First-principles data

At the r2SCAN level, Fe10AlB3 (Fm-3m) (remark: metallic, and in good metals electrons carry most of the heat) shows a B/G ratio of 2.26, a longitudinal elastic wave velocity (vl) of 6.60 km s⁻¹, a speed of sound (transverse waves) of 3.48 km s⁻¹, a Debye-averaged speed of sound of 3.89 km s⁻¹, a characteristic Debye temperature Θ of 525 K and an amorphous limit of the lattice thermal conductivity of 1.5 W/m·K.

At the r2SCAN level, Eu-151 Mossbauer data on EuAu2Si2 (I4/mmm) shows a δIS (Eu, rel. to EuF3) of -9.4 mm/s, a nuclear quadrupole coupling constant of europium of 0.45 mm/s, a principal EFG component Vzz at the Eu site of 0.36 ×10²¹ V/m² and a quadrupole asymmetry parameter for europium of 0.28.

According to r2SCAN, Cu5Ge2S7 (Cc) has a density of states at the Fermi energy of 0.42 per eV per atom.

According to r2SCAN+rVV10, C12H10Cl2CsN2O4 (P-1) has a formation energy per atom of -0.34 eV/atom.

According to r2SCAN, Ti6ZnGa2 (C2/m) has an unscreened free-electron (Drude) plasma energy of 2.80 eV, an unscreened plasma energy (minimum over polarisation directions) of 1.63 eV, a lowest bulk plasmon energy of 16.38 eV, a total solar absorptance of an opaque surface of 44 %, a luminous transmittance T_lum for a 10 nm thin film of 18 % and a width of the hyperbolic frequency range of 0.00 eV.

At the r2SCAN level, Sr3CaZn4 (P4/mmm) shows a principal EFG component Vzz at the Ca site of 1.34 ×10²¹ V/m², a quadrupole asymmetry parameter for calcium of 0.00, a magnitude of CQ(Ca) of 1.33 MHz and a highest Ca NQR frequency of 0.284 MHz.

According to HSE06, Na2AgTcF8 (Cmmm) has a calculated electronic band gap of 2.10 eV.

According to r2SCAN, MoPd5Cu4 (P4/mmm) has a real permittivity ε′ at 633 nm of -7.4 and an ε″(633 nm) of 22.

At the r2SCAN+rVV10 level, C5H7N9 (Pc) shows a Bader volume averaged over C sites of 8.2 Å³, a Bader volume averaged over H sites of 3.0 Å³ and a Bader volume averaged over N sites of 16.0 Å³.

At the r2SCAN level, FeNi5 (C2/m) shows a Fe 3d PDOS at EF (states/eV/Fe atom) of 0.39 and a Ni 3d PDOS at EF (states/eV/Ni atom) of 0.77.

According to r2SCAN, ScIrPt2 (P4/mmm) has a minimum Pt–Pt interatomic distance of 2.78 Å and a nearest-neighbour bond length d(Sc–Ir) of 2.78 Å.

According to r2SCAN+rVV10, C6H14Ge3N2O6 (P21212) has a Bader volume averaged over N sites of 11.4 Å³, a Bader volume averaged over H sites of 5.8 Å³, a Bader volume averaged over Ge sites of 7.2 Å³, a Bader volume averaged over C sites of 7.6 Å³ and a Bader volume averaged over O sites of 15.5 Å³.

At the r2SCAN level, LaPtGa2Si (I4mm) shows an ε2^inter(0.5 eV) of 26, an ε2^inter(0.75 eV) of 47, an ε2^inter(1 eV) of 39, an ε2^inter(1.25 eV) of 28, an ε2^inter(1.5 eV) of 27 and an ε2^inter(2 eV) of 23.

According to r2SCAN, CoMn2Ti2S8 (C2/m) has an elastic stiffness constant C11 of 91.8 GPa, an elastic stiffness constant C12 of 34.8 GPa, an elastic stiffness constant C13 of 33.2 GPa, an elastic stiffness constant C22 of 142 GPa, an elastic stiffness constant C23 of 40.5 GPa and an elastic stiffness constant C33 of 123 GPa.

According to r2SCAN, Mg2In3Sn4 (C2/m) has an occupation n_5p per Sn atom of 2.9 and a centroid of the occupied Sn 5p PDOS (EF = 0) of -2.66 eV.

At the r2SCAN+U level, Mg2FeMoO6 (P1) (remark: Some of its fitted couplings may be false, so none of these values can be relied on) shows a Curie–Weiss temperature of -19 K.

At the r2SCAN level, RbCON4H (P-1) shows an average volume per atom of 14.0 Å³ per atom. When it is measured, the volume is 14.21 Å³/atom (298 K, diffraction).

According to r2SCAN, Ca2Ir3AgSn4 (P-4m2) has an ε2^inter(0.5 eV) of 67, an ε2^inter(0.75 eV) of 63, an ε2^inter(1 eV) of 41, an ε2^inter(1.25 eV) of 31, an ε2^inter(1.5 eV) of 20 and an ε2^inter(2 eV) of 9.0.

According to r2SCAN, FeNi6Pt2 (C2/m) has a Fe 3d PDOS at EF (states/eV/Fe atom) of 0.30, a Ni 3d PDOS at EF (states/eV/Ni atom) of 0.93 and a Pt 5d PDOS at EF (states/eV/Pt atom) of 0.56.

At the GW (G0W0 from r2SCAN) level, GeSi3 (P-4m2) shows a calculated smallest direct band-gap energy Eg,dir of 1.35 eV, a QP weight at the VBM of 0.78, a quasiparticle renormalization factor Z at the CBM of 0.79, a calculated band-gap energy (incl. SOC) of 1.04 eV and a calculated direct band gap with SOC of 1.31 eV.

At the r2SCAN+rVV10 level, VSe2 (P-6m2) shows a m*_DOS (electrons) of 2.8 m_e, an effective density of states at the conduction band edge at 300 K of 1.2e+20 per cm³, an E(next same-spin CB) − E(lowest CB) of 0.00 eV, a spin splitting between the conduction band edges of 0.02 eV, a hole eff. mass of 2.2 m_e and a hole DOS mass mdh of 1.4 m_e.

At the r2SCAN level, Sc3Mg2Ag3 (Immm) shows an incompressibility of 70 GPa.

At the r2SCAN+rVV10 level, LiTl2SnBr5 (Cmc21) shows a Bader partial charge averaged over Li sites of 0.89 e, a Bader partial charge averaged over Tl sites of 0.69 e, a Bader partial charge averaged over Sn sites of 1.18 e and a Bader partial charge averaged over Br sites of -0.69 e.

At the r2SCAN+rVV10 level, Cs2CuBr5 (I4mm) shows a nearest-neighbour bond length d(Cu–Br) of 2.38 Å and a nearest-neighbour bond length d(Cs–Br) of 3.66 Å.

According to r2SCAN, CoPdAs6 (C2/m) has a magnetization of 0.029 T and a spin polarization of the density of states at the Fermi level of -4 %.

According to r2SCAN, CoPt5Zn4 (P4/mmm) has a C_abs/V of a small sphere in water (400–700 nm) of 18 μm²/μm³ and a C_abs/V of a small sphere in water (700–1350 nm) of 4.8 μm²/μm³.

According to r2SCAN, Y3Rh4In (R-3m) has a reflectance at 450 nm of 38 %, a reflectance at 550 nm of 41 %, a reflectance at 633 nm of 50 % and a reflectance at 650 nm of 52 %.

At the r2SCAN+U level, Ni3Pa2O8 (C2/m) shows a me* along b of 6.4 m_e, an electron mass in a direction 16° away from the perpendicular to the b–c plane of 7.4 m_e and a me* (16° from [001]) of 31 m_e.

At the r2SCAN+U level, Sr3MnSb2O9 (P-3m1) shows a Mn spin moment magnitude (with SOC) of 4.10 Bohr magnetons.

At the r2SCAN level, K3NaRu2O8 (C2/c) shows an occupation n_3p per K atom of 6.0, an occupied K 3p band center relative to the valence band maximum of -13.05 eV, an occupation n_4d per Ru atom of 5.4, an occupied Ru 4d band center relative to the valence band maximum of -5.77 eV, an occupation n_2p per O atom of 4.8 and an occupied O 2p band center relative to the valence band maximum of -3.75 eV.

At the r2SCAN level, Ba2Fe2As2N (C2/m) shows a Bader volume averaged over Ba sites of 26.2 Å³, a Bader volume averaged over Fe sites of 13.3 Å³, a Bader volume averaged over As sites of 30.4 Å³ and a Bader volume averaged over N sites of 15.2 Å³.

At the r2SCAN+U shifted to the HSE06 gap level, LiVSi2O6 (P21/c) shows a RI (long-wavelength limit) of 1.73, an optical permittivity ε_opt of 2.99, a n(589 nm) of 1.75, a long-wavelength refractive-index anisotropy of 0.060, a double refraction for 589 nm light of 0.068 and an Abbe's number of 49.